Simulation summary

Crystal; Symmetry; Case; experiment; Functional; Remark; Result
Zr3O; P6_322, No. 182; external pressure of 10 GPa; -; PBEsol; -; calculated bandgap 0.00 eV
C5H4O3; P2_1/c, No. 14; external pressure of 8 GPa; C5H4O3 (P21/c) at ambient pressure: volume 10.32 Å³/atom (293 K, diffraction); HSE06+D3; -; volume per atom 7.6 Å^3/atom
In6Al2O; Fm-3m, No. 225; fixed Sc6Al2O cell; -; r2SCAN; -; "Voigt–Reuss–Hill shear modulus 17.62 GPa; E_Hill 50.03 GPa; elastic stiffness coefficient c11 121.8 GPa; elastic stiffness coefficient c12 94.26 GPa; elastic stiffness coefficient c44 20.80 GPa; Poisson's ratio (Voigt–Reuss–Hill average) 0.419"
Fe7Co5PdNi; P4mm; -; -; PBEsol; -; ΔEf 0.01 eV/atom
Pb2LaTaO6; R-3, No. 148; -; -; SOGGA; -; volume per atom 15.2 Å^3/atom
B11 TiAu; -; biaxial ε∥ = -1%, (001) plane; unstrained TiAu (Pm-3m): volume 17.23 Å³/atom (diffraction); PET-OMat-S (machine-learned potential); -; volume per atom 17.0 Å^3/atom
SrCaHf2O6; Pmn21; -; -; HSE06+BSE; -; "ground-state direct-exciton binding energy 0.652 eV; first bright exciton energy EX 5.431 eV; refractive index at 589 nm including excitonic effects 2.045"
BaNb5O8; P4/m, No. 83; -; -; r2SCAN+D3(BJ); -; ΔEf -2.74 eV/atom
AgAlS2; P3m1; +1% uniaxial strain along [11-20], other dimensions held; -; PET-OMat-S (machine-learned potential); doubtful: this method may have relaxed the cell to another structure than the given one; "E_strain 0.101 meV atom⁻¹; uniaxial stress (+ tensile, − compressive) 0.527 GPa"
Pt3AgCu2Al2; Pmmm; -; -; LDA; -; ΔEf -0.55 eV/atom
InTe2; C2/m, No. 12; -; -; r2SCAN-L; doubtful: it relaxed to a cell whose proportions differ from the given one's by over 8%; volume per atom 34.0 Å^3/atom
SnPtS4; P-4m2, No. 115; -; -; HSE06; -; calculated bandgap 2.27 eV
La2NAs; P4/nmm, No. 129; -; -; SevenNet-0 (machine-learned potential); -; lowest zone-center optical phonon frequency (negative if imaginary) -41.35 cm-1
CoRhH6; R-3, No. 148; -; -; PBEsol+DMFT; -; "max. long-lived d moment (PM state) 0.054 μ_B; largest instantaneous d-electron local moment 1.234 μ_B; effective mass enhancement 1.189"
Ag2MoBr6; R-3; -; -; SCAN+rVV10; -; "mean density of states in a window of roughly ±0.2 eV centred on EF 0.568 states/eV per atom; spin polarization near the Fermi level 94.43 %; highest spin magnetic moment among all atomic sites 2.093 μ_B"
IrRu4Ag; P3m1, No. 156; -; -; TPSS; -; mean density of states in a window of roughly ±0.2 eV centred on EF 0.887 states/eV per atom
TaRh; P21/m; -; -; PBEsol; -; lowest zone-center optical phonon frequency (negative if imaginary) 78.04 cm-1
MnCo2Al; Pm-3m, No. 221; -; MnCo2Al (B2, Pm-3m): saturation moment per atom 0.72 μB (film, 298 K, Brillouin light scattering); PBEsol; -; magnetization M 1.00 μB per atom
KLuO2; R-3m, No. 166; -; -; r2SCAN; -; volume per atom 15.3 Å^3/atom
C8H12S4; P-1, No. 2; external pressure of 1.5 GPa; -; HSE06+D3; -; "distance from C to its farthest first-shell neighbor 1.608 angstrom; volume change -11.58 %"
LiLuH4; I4_1/a, No. 88; -; -; r2SCAN; -; median ħω of optical transitions 6.992 eV
Ca2SiTe4; Imma, No. 74; Imma atomic arrangement with 62% mixed pairs; -; PBEsol; -; "mean density of states in a window of roughly ±0.4 eV centred on EF 0.301 states/eV per atom; energy relative to the Cmmm ordering 154.9 meV atom⁻¹"
HfRu3C; Pm-3m, No. 221; -; -; SevenNet-l3i5 (machine-learned potential); -; volume per atom 13.6 Å^3/atom
LaIrFeB2; I-4m2, No. 119; -; -; HSE06; -; mean density of states in a window of roughly ±0.2 eV centred on EF 0.195 states/eV per atom